DFT results

1. MgTiN2 (space group R-3m): r²SCANh atomic volume 9.7 Å³ per atom
2. InCuBaP₂ (space group I-4m2, #119): r²SCAN+rVV10 mass density 5.67 g/cm3, formation energy ΔEcp relative to the most competing phases 65 meV per atom, cohesive energy Ec 3.88 eV per atom
3. Li3NiMn2O6 (space group C2), transition: Néel: PBE force theorem paramagnetic Curie temperature θp (force theorem) -281 K
4. Li10Be2O7 (space group P1): DFT (PBE) atomic volume 8.6 Å³ per atom
5. cubic HfCaF₆, compare: unasked: DFT (PBEsol) GGA-PBEsol bandgap Eg 7.54 eV
6. MnSr₂O₃Cl (space group P4/nmm, #129): r2SCAN meta-GGA (remark: the magnetic order is undecided) net magnetization 0.57 Bohr magnetons per atom
7. PdMnK₂Cl₆ (space group P2₁/c, #14), element: Pd: PBEsol+U+V (U and V by linear response) largest atomic magnetic moment from PBEsol+U+V 4.47 μ_B
8. LaOHSe (space group P4/nmm): r2SCAN meta-GGA mass density 5.00 g/cm3, formation energy ΔEcp relative to the most competing phases 43 meV per atom, cohesive energy Ec 5.06 eV per atom
9. trirutile VTa₂O₆: r²SCAN+U E_form -3.03 eV per atom
10. LaYNCl3 (space group P21/m): HSE06 hybrid DFT atomic volume 24.5 Å³ per atom
11. CrCoO₃ (space group R3c, #161): r2SCAN meta-GGA mass density 5.83 g/cm3, cohesive energy Ec 5.20 eV per atom
12. Fe₂OF₃ (space group P-1, #2): r²SCAN+U atomic volume 11.5 Å³ per atom
13. CsH (space group Cmcm): r2SCAN meta-GGA mass density 3.76 g/cm3, formation energy ΔEcp relative to the most competing phases 22 meV per atom, cohesive energy Ec 1.75 eV per atom; vs lab value: CsH (Fm-3m): cohesive energy 82 kcal/mol (atomization energy per formula unit); CsH (cubic, Fm-3m): density 3.41 g/cm³
14. MoWB (space group Cmcm, #63), (010)-oriented surface: r2SCAN meta-GGA electron work function 4.64 eV
15. BaCaMo2O8 (space group C2/c): HSE06 hybrid DFT calculated band gap Eg 6.00 eV
16. Tl₂K₄SCl₄ (space group P4/mnc, #128): r²SCAN+rVV10 calculated band gap Eg 2.24 eV
17. Th2SiO6 (space group C2/c): HSE06 hybrid DFT calculated smallest direct band-gap energy Eg,dir 6.18 eV
18. cobalt(II) metavanadate (space group C2/m, #12): r²SCAN+U mass density 1.86 g/cm3
19. CsLi4I3Cl2 (space group P-4m2): HSE06 hybrid DFT calculated smallest direct band-gap energy Eg,dir 5.39 eV
20. NiMnAs (space group P-62m, #189): r2SCAN meta-GGA mass density 7.63 g/cm3, formation energy ΔEcp relative to the most competing phases 18 meV per atom, cohesive energy Ec 3.98 eV per atom, total density of states (TDOS) at EF 0.37 per eV per atom
21. InMg₂LuTe₅ (space group P3m1, #156): r²SCAN+rVV10 mass density 5.95 g/cm3, formation energy ΔEcp relative to the most competing phases 53 meV per atom, cohesive energy Ec 3.56 eV per atom
22. ReP₂ (space group Pnnm, #58): DFT (PBE) atomic volume 15.4 Å³ per atom
23. ZnMg₂P₂ (space group P3m1, #156), start: r²SCAN: GW (G0W0@r²SCAN) calculated band gap Eg 1.88 eV
24. Sn₂MgLa₂ (space group P4/mbm, #127): DFT (PBE) mass density 5.90 g/cm3, formation energy ΔEcp relative to the most competing phases -4 meV per atom, cohesive energy Ec 3.96 eV per atom, total density of states (TDOS) at EF 0.52 per eV per atom
25. LuAgOSe (space group P4bm): r²SCAN+D4 mass density 8.95 g/cm3, formation energy ΔEcp relative to the most competing phases 48 meV per atom
26. rubidium dititanate (space group C2/m, #12): r²SCAN+U atomic volume 16.7 Å³ per atom
27. Li4CuZnO4 (space group Pmm2): r2SCAN meta-GGA atomic volume 9.5 Å³ per atom
28. ferric antimonate (space group I4₁/a, #88): r²SCAN+U maximal altermagnetic spin-splitting energy 0.30 eV, avg. altermagnetic splitting ΔE_avg 0.043 eV, energy of the lowest non-altermagnetic order relative to the lowest altermagnetic order 31.3 meV per magnetic atom
29. In₈Co₁₆Zr₇Sc (space group Fm-3m, #225): r2SCAN meta-GGA E_form -0.30 eV per atom
30. TcVI₆ (space group Pmn2₁, #31): r²SCAN+rVV10 E_form -0.49 eV per atom
31. triiodoborane (space group P6₃/m, #176): r²SCAN+rVV10 atomic volume 38.3 Å³ per atom; vs lab value: volume 38.48 Å³/atom (diffraction)
32. TlLaF4 (space group I41/amd): r²SCAN+rVV10 incompressibility 69 GPa